TiSiO4 in Cmmm
functional: GGA-PBEsol
volume: 9.1 Å^3/atom

Pd6Ge2Si in P-6
functional: MACE-MPA-0 (machine-learned potential)
remark: without LO-TO splitting
highest optical phonon frequency at Γ: 301 cm-1

Co3NiSb12 in R-3, #148
functional: GGA-PBE
ΔE_f: -0.17 eV/atom

wurtzite AlAs
functional: r²SCAN+D4
volume: 22.6 Å^3/atom
experiment: AlAs (F-43m): volume = 22.67 Å³/atom (diffraction)

ReTe2 in P-3m1, #164
functional: SevenNet-0 (machine-learned potential)
remark: doubtful: it includes the strain energy of another functional's geometry
ΔE_f: 0.00 eV/atom

Cr2O3S3 in Cmmm
functional: CHGNet 0.3.0 (machine-learned potential)
remark: without LO-TO splitting
highest optical phonon frequency at Γ: 473 cm-1

La2FeAlO6 in R-3, #148
functional: rSCAN
remark: doubtful: the run may have ended in a false, metastable or unconverged electronic or spin state
calculated E_g: 0.00 eV

W3Sb7 in Im-3m, #229
functional: SevenNet-0 (machine-learned potential)
remark: without LO-TO splitting
highest optical phonon frequency at Γ: 170 cm-1

rocksalt CaS in Fm-3m, #225
functional: GGA-PBEsol
static dielectric constant: 11.6
experiment: static permittivity = 9.3

KRbPb2O3 in R-3m, #166
functional: MACE-MPA-0 (machine-learned potential)
second-order elastic constant C44: 6.14 GPa
ν_VRH: 0.210
polycrystalline longitudinal elastic wave velocity v_l: 2.473 km/s
aggregate shear-wave velocity V_S: 1.498 km/s
Debye temperature from elastic constants: 166.4 K

CoAl3 in P4/mmm
functional: GGA-PBEsol
remark: without LO-TO splitting
highest optical phonon frequency at Γ: 318 cm-1

NbTi3O8 in Immm, #71, (001) in-plane biaxial strain of -1.5%
functional: GFN1-xTB (tight binding)
volume: 9.2 Å^3/atom

parascandolaite (KMgF3)
functional: r²SCAN
arithmetic mean of the Voigt and Reuss shear moduli: 53.08 GPa
Young's modulus E in the Hill approximation: 130.6 GPa
second-order elastic constant C11: 154.2 GPa
second-order elastic constant C12: 44.08 GPa
second-order elastic constant C44: 51.78 GPa
experiment: shear modulus = 48.8 GPa, C11 = 138 GPa, C12 = 44.1 GPa (298 K, ultrasonic pulse superposition), C44 = 49.83 GPa

RbYAl8 in C2/m, #12, (010) in-plane biaxial strain of +0.5%
functional: optB88-vdW
calculated E_g: 0.00 eV

ScMnCo in Amm2, +2% biaxial strain in the (100) plane
functional: GGA-PBE
remark: doubtful
unit-cell parameter a: 8.132 Å
b lattice parameter: 4.972 Å
unit-cell parameter c: 8.426 Å
mass per unit volume: 6.193 g/cm3
mean nearest-neighbour (NN) spacing: 2.556 Å
distance from manganese to the closest atom in its first coordination shell: 2.346 Å

W2NiAl5 in P4/mmm, #123
functional: MACE-MPA-0 (machine-learned potential)
remark: without LO-TO splitting
highest optical phonon frequency at Γ: 346 cm-1